Calculated properties

With r²SCAN, we obtain for a thin film exposing the (100) face of Zr2Co2Sn (thickness ≈ 11 Å, indices referred to the ordered cell) a vacuum work function of 3.41 eV.
Calculations on LaYBi2 (space group R-3m, #166) with TM yield an electronic density of states near the Fermi level (within about 0.2 eV) of 0.159 states/eV per atom and a mean carrier speed at the Fermi energy of 5.887 10⁵ m/s.
Calculations on the (110) surface of B2NP (space group Pmc2_1, #26) (12.5 Å thick) with WC (remark: doubtful: it includes the strain energy of another functional's geometry) yield an E_surf of 0.74 J m-2.
With GGA-PBEsol, we obtain for the (010) surface of iridium monoboride (IrB) (space group Pnma, #62) (5.7 Å thick) an E_surf of 2.41 J m-2.
With HSE, we obtain for Rb5AuO2Te (space group P4/mmm, #123) a calculated VBM–CBM gap of 2.32 eV.
With r²SCAN, we obtain for a zirconium substitutional on niobium in TaNbO5 (space group C2/m, #12) (substituted fraction x = 1/4) a unit-cell edge length a of 13.83 Å, a unit-cell parameter b of 7.753 Å, a unit-cell parameter c of 3.861 Å, a mean dopant-site bond length (CN = 6) of 2.087 Å and an atomic volume change ΔΩ/Ω_0 of 1.618 %.
With MACE-MPA-0 (machine-learned potential), we obtain for Cr8Ru (space group I4/mmm, #139) a bulk modulus B of 199 GPa.
With HSE, we obtain for Zr substituting for W in WMoNi2 (space group P4/mmm) (1 in 8) (remark: doubtful: it includes the strain energy of another functional's geometry) a substitution energy of -1.00 eV.
With r²SCAN, we obtain for the (311) surface of damiaoite (PtIn2) (3.8 Å thick) a mean nearest-neighbour distance of 2.612 Å, a slab thickness between the outermost nuclei of 3.266 Å and a shortest interatomic distance of 2.600 Å.
In experiments on GaSe (monolayer, P-6m2), the band gap is 3.5 eV (monolayer, film, scanning tunnelling spectroscopy). With HSE12s, we obtain for a free-standing 2D crystal of γ′-gallium monoselenide (layer number N = 1) a calculated VBM–CBM gap of 2.92 eV.
Calculations on the (100) surface of HfAgGe2 (space group P4/nmm, #129) (9.6 Å thick) with TASK yield a vacuum work function of 4.19 eV.
With r²SCAN, we obtain for the (100) surface of FrAgF5 (space group C2/m, #12) (4.4 Å thick) an E_surf of 0.10 J m-2.
Calculations on a neutral N interstitial in Ca2MnPt4Ga3 (space group P-4m2) (30-atom cell) with r²SCAN yield an electronic density of states near the Fermi level (within about 0.4 eV) of 0.376 states/eV per atom, a spin polarization ratio near the Fermi energy of 2.79 % and a total spin moment m_s of the cell of 12.42 μ_B.
With HISS, we obtain for a neutral titanium vacancy in a sheet of ZrTi2Se6 (27-site supercell) (remark: doubtful) an ionization potential (IP) of 6.59 eV.
Calculations on an indium substitutional on silver in Pd5AgP (space group P4/mmm, #123) (substituted fraction x = 1/4) with r²SCAN yield a unit-cell edge length a of 3.930 Å, a unit-cell parameter c of 6.953 Å, a mean dopant-site bond length (CN = 12) of 2.833 Å and an atomic volume change ΔΩ/Ω_0 of 0.397 %.
With r²SCAN, we obtain for Ti3MoC3 (space group Cmcm, #63) a unit-cell edge length a of 8.650 Å, a unit-cell parameter b of 8.427 Å, a unit-cell parameter c of 4.322 Å, a calculated density of 5.810 g/cm³, a mean nearest-neighbour distance of 2.093 Å and a shortest interatomic distance of 2.061 Å.